Calculated properties

DFT-PBEsol gives a (0001)-oriented corundum-type Ga2O3 surface (film 9.0 angstroms in thickness) an ionization energy of 6.98 eV. DFT (r2SCAN) gives AlGa2PAs2 (P1) a hole mass (harmonic mean over directions) of 0.209 m_e. DFT (r2SCAN) predicts that YLuTa2O8 (#3) has a hole mass (harmonic mean over directions) of 3.347 m_e. DFT (r2SCAN) gives an Al-on-Si substitution in Mo3Si (#225) (1 of 8 replaced) a substitution energy of 0.11 eV. BLYP gives a (1 0 0)-oriented CrB-type NiB surface (film 5.8 angstroms in thickness) a density of states within about 0.2 eV of the Fermi level of 0.408 states/eV per atom. As measured, the (110) surface of InP (F-43m) has an electron affinity of 4.4 eV ((110) face, derived from the photoelectric threshold). HSE06@PBE predicts that a (1 1 0)-oriented InP surface (film 8.4 angstroms in thickness) has an electron affinity of 3.84 eV. DFT (LDA) predicts that a Ca-on-Sc substitution (site 2 of 2) in Sc4InN5 (#166) (8.33% Ca substitution) has a lattice constant a of 3.190 Å, a lattice constant c of 38.69 Å, a mean distance from the doped site to its 6 nearest neighbours of 2.340 Å and a change in volume per atom of 1.582 %. HSEsol predicts that a (11-20)-oriented Sc2InAlN4 surface (#156) (film 5.2 angstroms in thickness) has an electron affinity of 2.95 eV. Experimentally, Co2AlFe (Fm-3m) has a saturation moment per atom of 1.32 μB (low temperature compared to Tc, SQUID magnetometry). DFT (r2SCAN) predicts that Co2AlFe (#123) has a net moment of 1.25 μB/atom. MACE-MPA-0 (machine-learned potential) predicts that Cs2AgInBr2Cl4 (#139) (remark: doubtful: the cell and its end members may not have kept one structure) has an energy of mixing from Cs2AgInBr6 and Cs2AgInCl6 in the Fm-3m structure of 5.901 meV/atom. PET-OMAD-S (machine-learned potential) predicts that neutral antisite Ge on the Si sublattice (next to 3 Si and 1 Sn) in Si3GeSn2 (#156) (24 atoms per supercell, pure elements as reference) has a defect formation energy of -0.12 eV. DFT-PBEsol gives TiIrSi2 (P21/m) a density of states within about 0.4 eV of the Fermi level of 0.558 states/eV per atom.